Simulation summary

CaPd2P4 [I4/mmm] was studied in WC, where its volume equals 19 Å³ per atom. Within DFT-LDA, Ge2S3 [#166] is found to have a volume of 18 Å³ per atom. KNaH4N2 [#6] was studied in DFT (PBEsol), where its volume equals 12 Å³ per atom. Within r2SCAN meta-GGA, Al3P2Sb [Cm] is found to have a volume of 23 Å³ per atom. Within r2SCAN+D4, In2O3 [C2/m] (-1.5% uniaxial strain along [100]) is found to have a volume of 12 Å³ per atom. Experiment gives unstrained In2O3 (R-3c) a volume of 12.61 Å³/atom (diffraction). B2CTe [#122] was studied in PET-OMAD-S (machine-learned potential), where its volume equals 11 Å³ per atom. half-Heusler MgNiSb [#216] was studied in r2SCAN meta-GGA, where its volume equals 18 Å³ per atom. Within HSE06 hybrid DFT, Ni2InSb [#187] is found to have a volume of 17 Å³ per atom. VNi2Si2 [#139] was studied in HISS, where its volume equals 12 Å³ per atom. Mg4HgO5 [I4/m] was studied in HSE06 hybrid DFT, where its volume equals 10 Å³ per atom. Within HSE06 hybrid DFT, Ga4BP4Sb [#160] is found to have a volume of 20 Å³ per atom. Nb5In [P4/mmm] (+3.6% biaxial strain in the (001) plane) was studied in optB88-vdW, where its volume equals 19 Å³ per atom. Within HSE06 hybrid DFT, MnRuNiAl [#216] (+2.25% strain applied along the [001] axis) is found to have a volume of 13 Å³ per atom. tetragonal AISe (biaxial ε∥ = +1.5%, (110) plane) was studied in r2SCAN meta-GGA, where its volume equals 28 Å³ per atom. Experimentally, unstrained AgInSe2 (I-42d) has a volume of 27.00 Å³/atom (diffraction). Within SevenNet-0 (machine-learned potential), LiBaBO3 [C2/m] is found to have a volume of 13 Å³ per atom. Experiment gives LiBaBO3 (P21/c) a volume of 12.51 Å³/atom (diffraction). Within r2SCAN meta-GGA, Y2Na2S2TeSe [#38] is found to have a volume of 25 Å³ per atom. Within vdW-DF-cx, RbK2TlCl4 [#10] is found to have a volume of 33 Å³ per atom. Cd4BrCl7 [#6] was studied in r2SCAN+D4, where its volume equals 26 Å³ per atom. Ba2MgInZn2Ga4 [#21] (biaxial ε∥ = -0.5%, (001) plane) was studied in DFT (PBEsol), where its volume equals 23 Å³ per atom. BaSr2CaSe4 [#10] (-2% strain applied along the [100] axis) was studied in DFT (PBEsol), where its volume equals 30 Å³ per atom. thallium(I) hexafluoroantimonate (TlSbF6) [#166] was studied in DFT-LDA, where its volume equals 15 Å³ per atom. Within DFT (PBEsol), Ta4Co7Rh [#2] is found to have a volume of 13 Å³ per atom. AlGe2Sb [#122] was studied in LAK, where its volume equals 28 Å³ per atom. Ga2SeS [#156] was studied in BEEF-vdW, where its volume equals 25 Å³ per atom. Sr2CaWO6 [I4/m] was studied in r2SCAN meta-GGA, where its volume equals 14 Å³ per atom. When Sr2CaWO6 (P21/c) is measured, the volume is 13.84 Å³/atom (293 K, diffraction). HfTi2C3 [#156] was studied in MACE-MPA-0 (machine-learned potential), where its volume equals 14 Å³ per atom. Within DFT-LDA, InGaSe2I2 [#8] (biaxial ε∥ = -0.75%, (010) plane) is found to have a volume of 31 Å³ per atom. Within PBEsol+D3, kawazulite (Te2Bi2Se) is found to have a volume of 31 Å³ per atom. TlGaSSe [#186] was studied in rVV10, where its volume equals 27 Å³ per atom. Sc6Bi3SbTe2 [C2] was studied in HSE06 hybrid DFT, where its volume equals 26 Å³ per atom. CsCl-type MnRh (biaxial ε∥ = +1.6%, (110) plane) was studied in SCAN+rVV10, where its volume equals 14 Å³ per atom. In experiments on unstrained MnRh (Pm-3m), the volume is 14.20 Å³/atom (diffraction). Ti2FeH2 [#139] was studied in SevenNet-l3i5 (machine-learned potential), where its volume equals 10 Å³ per atom.